DFT results

compound; symmetry; system; functional; remark; result; experimental value
monoclinic AlGaP2O8; C2, no. 5; -; DFT (r2SCAN); -; energy of formation -2.58 eV/atom; -
orthorhombic SrO2; Cmcm, no. 63; uniaxial strain ε = -2% along [100]; B3LYP; -; calculated smallest direct gap 5.068 eV; -
tetragonal Ba2CaAl; P4/mmm, no. 123; lattice fixed to that of Sr2CaAl; DFT (PBEsol); doubtful; mean Fermi velocity 2.920 10⁵ m/s; -
WZ InP; -; -4.5% isotropic strain within the (10-10) plane; r²SCAN0; -; calculated smallest direct gap 2.184 eV; InP (P63mc): band gap = 1.42 eV (nanostructure, 300 K, photoluminescence)
monoclinic GaTe; C2/m; +3% uniaxial strain along [010]; HSEsol; -; calculated smallest direct gap 1.345 eV; unstrained GaTe (C2/m): band gap = 1.69 eV (298 K)
Cs2SnCl2I2; I4/mmm; -; hybrid DFT (HSE06); without LO-TO splitting; top optical phonon 112 cm-1; -
trigonal InAlPSb; P3m1, no. 156; lattice fixed to that of InAlAsSb; DFT (r2SCAN); -; "mean distance to the nearest neighbour 2.535 Å; mean distance from the P site to its 4 nearest neighbours 2.584 Å"; -
tetragonal Nb3Mn2Pd; P4/mmm, no. 123; -; optB86b-vdW; -; density of states within about 0.4 eV of the Fermi level 0.728 states/eV per atom; -
orthorhombic Hf3Mn2In; Cmmm, no. 65; -; DFT (LDA); -; volume 16.6 Å³/atom; -
Y2Al2Se; R-3m; -; DFT (PBEsol); -; volume 22.3 Å³/atom; -
hexagonal Li6InSn; P-6m2, no. 187; -; DFT (r2SCAN); -; "density 3.053 g/cm³; mean distance to the nearest neighbour 2.893 Å; lattice constant a 5.982 Å; lattice constant c 4.830 Å; mean distance from the Li site to its 12 nearest neighbours 2.987 Å"; -
tetragonal BaMgAu2Zn; I-4m2, no. 119; -; DFT (r2SCAN); -; resistivity times mean free path, ρλ (along c) 27.28 10⁻¹⁶ Ω m²; -
BaAg2Te2; P-3m1; -; r²SCANh; -; calculated smallest direct gap 1.927 eV; -
cubic Rh3Zn; Pm-3m, no. 221; -; LDA (VWN); -; "density of states within about 0.2 eV of the Fermi level 1.160 states/eV per atom; mean Fermi velocity 3.271 10⁵ m/s"; -
orthorhombic MoTaNbAl9; Fmm2, no. 42; -; MACE-MPA-0 (machine-learned potential); -; lowest optical phonon at the zone centre (negative if imaginary) 86.09 cm⁻¹; -
trigonal IrCu2Al3; P-3m1, no. 164; -; DFT (r2SCAN); -; resistivity times mean free path, ρλ (along c) 14.52 10⁻¹⁶ Ω m²; -